Calculated properties

tetragonal GdRh2Si2 (I4/mmm); vdW-DF2; longitudinal sound velocity: 5.21 km/s; transverse sound velocity: 2.96 km/s; T_Debye: 374 K
Mo3Sb7 (Im-3m); vdW-DF2; longitudinal sound velocity: 4.13 km/s; transverse sound velocity: 2.25 km/s; T_Debye: 255 K [experiment: Debye temperature = 283 K (polycrystal, calorimetric, relaxation calorimetry)]
β-gallium(II) sulfide; rVV10; longitudinal sound velocity: 4.14 km/s; transverse sound velocity: 2.37 km/s; T_Debye: 261 K [experiment: Debye temperature = 215 K (hexagonal)]
fluorite-type lutetium dihydride (Fm-3m); SCAN; longitudinal sound velocity: 4.50 km/s; transverse sound velocity: 2.65 km/s; T_Debye: 399 K [experiment: Debye temperature = 361 K]
wurtzite InN (P63mc); vdW-DF-cx; longitudinal sound velocity: 5.42 km/s; transverse sound velocity: 2.75 km/s; T_Debye: 366 K [experiment: Debye temperature = 660 K (wurtzite, calorimetric, calorimetry)]
orthorhombic BaFe2Se3 (Pnma); PBE+U; longitudinal sound velocity: 2.80 km/s; transverse sound velocity: 1.45 km/s; T_Debye: 158 K [experiment: Debye temperature = 205 K (orthorhombic, double chains of edge-sharing FeSe4 tetrahedra, single crystal, calorimetric, heat capacity)]
zinc-blende InAs (F-43m); rev-vdW-DF2; longitudinal sound velocity: 3.93 km/s; transverse sound velocity: 2.14 km/s; T_Debye: 230 K [experiment: longitudinal speed of sound = 4.2 km/s, transverse speed of sound = 2.35 km/s, Debye temperature = 249 K (sphalerite)]
α-zinc phosphide; r²SCAN; longitudinal sound velocity: 5.19 km/s; transverse sound velocity: 2.90 km/s; T_Debye: 363 K [experiment: longitudinal speed of sound = 5181 m/s (polycrystal, ultrasonic), transverse speed of sound = 2501 m/s (polycrystal, ultrasonic), Debye temperature = 369 K (tetragonal, 160 K)]